| crystal | space group | case | measured | method | remark | result |
|---|---|---|---|---|---|---|
| NbWSe₂Te₂ | P3m1 | - | - | LDA | - | theoretical VBM–CBM gap 0.00 eV |
| strontium tin oxide (SrSnO₃) | Cmcm | - | - | PBEsol+D3(BJ) | - | formation enthalpy -2.42 eV/atom |
| SiGe3S8 | P1 | - | - | r2SCAN+D3(BJ) | - | average distance between Ge and its 4 nearest neighbours 2.225 angstrom |
| Pb2Zn2S3Te | R3m | on the lattice of Cd2Zn2S3Te | - | SCAN0 | - | theoretical minimum direct band gap 1.927 eV |
| MgGePAs | I2₁2₁2₁ | - | - | HSE06 | - | theoretical VBM–CBM gap 1.96 eV |
| ordered Ga₀.₅Al₀.₅Sb | P3m1 | uniaxial strain ∥ [0001]: +1% | - | PET-OMAD-S+D3(BJ) (machine-learned potential) | - | volume 28.0 Å3/atom |
| Hf₂VPd₂ | I4/mmm | - | - | LDA | - | density of states within about 0.4 eV of the Fermi energy 0.865 states/eV per atom; DOS spin polarization near EF -3.16 %; largest on-site spin moment 1.860 μB |
| VInAsF₆ | P3 | - | - | N12-SX | - | magnetic moment per atom 0.33 Bohr magnetons per atom |
| In₃N₂P | P3m1 | uniaxial strain ∥ [112̄0]: +2% | - | LDA | - | density of states within about 0.4 eV of the Fermi energy 0.073 states/eV per atom |
| NaAgTe | F4̄3m | - | - | PET-MAD-S 1.6 (machine-learned potential) | - | bulk modulus B 33 GPa |
| YSH | P63/mmc | +2% biaxial strain in the (11-20) plane, other dimensions held | - | HSE06 | - | lowest Γ-point phonon frequency excluding acoustic modes (imaginary reported as negative) 114.4 cm^-1 |
| CsCl-type MnPd | - | ε_biax = -2% in the (110) plane | unstrained MnPd (Pm-3m): volume = 15.63 Å³/atom (diffraction) | PBEsol | not the ground state | volume 14.2 Å3/atom |
| KTlI₂ | R3m | - | - | PET-OMat-S (machine-learned potential) | - | second-order elastic constant C44 6.64 GPa; Poisson's ratio from the Hill-averaged bulk and shear moduli 0.306; polycrystalline longitudinal elastic wave velocity vl 2.038 km s⁻¹; transverse sound velocity vt of the polycrystalline aggregate 1.077 km s⁻¹; elastic Debye temperature θD 99.86 K |
| rubidium dichloroiodate (RbICl₂) | P6₃/mmc | with the lattice vectors of KICl₂ | - | PBEsol | without LO-TO splitting | maximum zone-center phonon frequency (no LO-TO splitting) 297 cm^-1 |
| B₃AlP₃As | Pmm2 | - | - | r²SCAN | - | formation enthalpy -0.28 eV/atom |
| ordered ZnSe₀.₂Te₀.₈ | I4̄ | - | - | PBEsol | - | lowest Γ-point phonon frequency excluding acoustic modes (imaginary reported as negative) 63.28 cm^-1 |